Simulation summary

At the GGA-PBEsol level, D019 WCo3 [P63/mmc] (-3% biaxial strain in the (0001) plane) shows a lowest optical phonon frequency at Γ (imaginary shown as negative) of 111.4 cm⁻¹. According to GLLB-SC, YHTeSe [Pm] has a harmonic mean of the directional hole effective masses of 0.432 mₑ. At the r²SCAN level, kesterite Ag2ZnSnS4 (remark: doubtful) shows a mean electronic dielectric constant ε_∞ of 6.764 and a polarization-averaged long-wavelength refractive index of 2.601. At the PBEsol+SOC level, Zr3FeZn2 [P4/mmm] shows a DOS near E_F (about ±0.2 eV) of 0.612 states/eV per atom, a max. atomic spin moment m_s of 1.049 Bohr magnetons and a maximum absolute site-resolved orbital moment m_orb of 0.031 Bohr magnetons. At the TPSSh level, rhombohedral Sr2AgAs [R-3m] shows a V/N of 34.7 Å^3/atom. At the EAM (force field) level, orthorhombic Ta4Au [Fmmm] (-3% equibiaxial strain in (010)) (remark: doubtful: it relaxed to a cell whose proportions differ from the given one's by over 8%) shows a V/N of 17.6 Å^3/atom. At the WC level, zincblende GaN [F-43m] (-1.6% equibiaxial strain in (001)) shows a V/N of 11.7 Å^3/atom. As measured, unstrained GaN (P63mc) has a volume of 11.52 Å³/atom (diffraction). At the r²SCAN level, LaIrCoO6 [P312] shows a ΔH_f of -1.78 eV/atom.